Computed values

CuZrPO5 (C2/c) by TM => calculated Eg (direct) 2.061 eV
PbTl2Se2O8 (R-3m) by DFT-HSE06 => calculated Eg (direct) 5.119 eV, Voigt–Reuss–Hill shear modulus 7.03 GPa, Young's modulus (Voigt–Reuss–Hill average) 18.99 GPa, second-order elastic constant C11 39.46 GPa, second-order elastic constant C12 29.46 GPa, second-order elastic constant C13 10.54 GPa
C8H32N4O16P4 (I-4), at 4 GPa by DFT-r2SCAN => calculated Eg (direct) 6.513 eV
C10H6Br2N4 (P-1) by DFT (LDA) => calculated Eg (direct) 1.614 eV
Mg3S2Te (P-3m1) by PBE0 => calculated Eg (direct) 2.460 eV
gallium vanadate (GaVO4) (P2/c), constrained to the GaTaO4 lattice by SCAN+rVV10 => calculated Eg (direct) 1.723 eV
monoclinic ZrO2 (P21/c), +3% shear strain between [010] and [100] by evGW@r2SCAN => calculated Eg (direct) 5.917 eV; vs measured: unstrained ZrO2 (monoclinic, P21/c): smallest direct gap 5.3 eV (electron energy loss spectroscopy)
MgZnAl4O8 (F-43m), at 8 GPa by DFT-HSE06 => calculated Eg (direct) 6.768 eV
Sn4Si3Ge (P3m1) by DFT-r2SCAN => calculated Eg (direct) 0.334 eV
C18H4Cl4As4S4 (P-1) by r2SCAN+D3(BJ) (remark: doubtful: the cells may differ in a second way, such as a distortion that only some of them made, so their differences needn't come from the stated change) => calculated Eg (direct) 0.990 eV
CaMgZr2O6 (Pmn21) by B1WC => calculated Eg (direct) 5.539 eV
rubidium lead sulfide Rb2PbS2 (Ibam) by HSE12 => calculated Eg (direct) 2.410 eV
lead(IV) oxide (PbO2) (I4_1/amd), biaxially strained by +1% in the (100) plane by HSEsol => calculated Eg (direct) 1.489 eV, total energy per atom referenced to zero strain 2.174 meV/atom, mean biaxial stress (tension positive) 2.221 GPa
ordered Mg0.5Zn0.5Se0.25Te0.75 (P3m1) by DFT-HSE06 => calculated Eg (direct) 2.409 eV
ordered Bi2Se1.5Te1.5 (R3m), uniaxial strain ∥ [11-20]: +2.4%, transverse dimensions constant by rev-vdW-DF2 (remark: doubtful: the gap is so narrow that the bands may be crossed or inverted) => calculated Eg (direct) 0.120 eV
hafnium silver zinc fluoride Hf2Ag2ZnF14 (C2/m) by r2SCAN50 => calculated Eg (direct) 3.356 eV